Calculated properties

monoclinic Zr3HfC2N2 (space group #8)
functional: rSCAN
calculated bandgap: 0.00 eV

2H-AlCuO2 (space group #194)
functional: PW91
calculated bandgap: 1.99 eV

In2TeSe (space group R3m), at 4 GPa
functional: PBE0@PBE
calculated bandgap: 1.17 eV

PtAl4 (space group Ccce), on the lattice of CoAl4
functional: DFT (PBEsol)
calculated bandgap: 0.00 eV

orthorhombic In2ScYN4 (space group #25)
functional: HSE06 hybrid DFT
calculated bandgap: 2.35 eV

BaSrNb2O6 (space group P4/mmm), -1.5% biaxial strain in the (001) plane
functional: DFT (PBEsol)
calculated bandgap: 0.00 eV

Zr2SiGe3N8 (space group Cm)
functional: HSE06@PBE
calculated bandgap: 2.13 eV

ThRu2Ge2 (space group I4/mmm), +1.6% uniaxial strain along [110]
functional: rev-vdW-DF2
calculated bandgap: 0.00 eV

orthorhombic ordered GaP0.75As0.25 (space group #38), at 1.5 GPa
functional: DFT-LDA
calculated bandgap: 1.23 eV
expt.: GaP0.75As0.25 (alloy, F-43m): band gap 2.12 eV (300 K, indirect, single-crystal epitaxial film, optical measurement)

zinc-blende BeS
functional: DFT (PBE)
calculated bandgap: 3.15 eV
expt.: band gap 5.5 eV

rhombohedral TiKS2 (space group #166)
functional: DFT (PBE)
calculated bandgap: 0.00 eV

tetragonal CuBaSF (space group #129)
functional: WC
calculated bandgap: 1.69 eV
expt.: optical gap 3.2 eV (at about 300 K)

tetragonal BiOCl (space group P4/nmm), at 4 GPa
functional: HSE06@PBE
remark: doubtful: the step to a band edge, which was taken from another method's bands, may not hold here
calculated bandgap: 3.69 eV
expt.: BiOCl (P4/nmm) at ambient pressure: band gap 3.3 eV

tetragonal ZrTiSr2O6 (space group #123)
functional: DFT (PBE)
calculated bandgap: 1.79 eV

ordered Ge0.5Sn0.5Se2, freestanding sheet
functional: revPBE
calculated bandgap: 0.32 eV

HfMoS4, sheet, +0.75% biaxial strain in its plane
functional: r2SCAN meta-GGA
calculated bandgap: 0.00 eV

orthorhombic NiCoFe2 (space group #47), (100) in-plane biaxial strain of +1%
functional: DFT (PBEsol)
calculated bandgap: 0.00 eV

cubic AuYNa2Cl6 (space group #225)
functional: revPBE
calculated bandgap: 2.20 eV

rhombohedral SnCo4Mn2Sb (space group #166), in the Mn2Co4GeSb lattice
functional: rVV10
calculated bandgap: 0.00 eV

Si8C7Ge (space group P3m1), at 2 GPa
functional: GFN1-xTB (tight binding)
calculated bandgap: 0.00 eV

IrNiCuAl3 (space group Cmcm)
functional: WC
calculated bandgap: 0.00 eV

ZrHfO4 (space group P4/mmm), at 10 GPa
functional: HSE06@PBE
calculated bandgap: 5.43 eV

trigonal MoWC (space group #156), uniaxial strain ε = -1.5% along [1-100]
functional: MS2
calculated bandgap: 0.00 eV

monoclinic PbZn3SSe2Te (space group #6)
functional: optB86b-vdW
calculated bandgap: 1.17 eV

cubic PbHfO3 (space group Pm-3m)
functional: HSE06@PBE
calculated bandgap: 3.52 eV
expt.: PbHfO3 (perovskite, Pbam): band gap 3.4 eV (optical measurement)

trigonal SnAsF (space group #156)
functional: PBE+D3(BJ)
calculated bandgap: 0.00 eV

Ba2TiSnO6 (space group P4/mmm), +3% uniaxial strain along [110]
functional: DFT (PBEsol)
calculated bandgap: 1.77 eV

rhombohedral ordered SnTe1.5S0.5 (space group #166), in the Sn2Se3S lattice
functional: HSE06 hybrid DFT
calculated bandgap: 0.00 eV

rhombohedral ordered Ga0.5Al1.5O3 (space group #146), (0001) in-plane biaxial strain of -1.2%
functional: HSE06@PBE
calculated bandgap: 6.54 eV
expt.: Ga0.5Al1.5O3 (alloy, R-3c): band gap 7.88 eV (film, XPS energy-loss onset)

trigonal Ca2SrF6 (space group #164), (0001) in-plane biaxial strain of -2.4%
functional: DFT (PBEsol)
calculated bandgap: 7.13 eV

Nb2AsP (space group Cc)
functional: HSE06 hybrid DFT
calculated bandgap: 0.00 eV

tetragonal Al3CoTi2 (space group #99)
functional: r2SCAN meta-GGA
calculated bandgap: 0.00 eV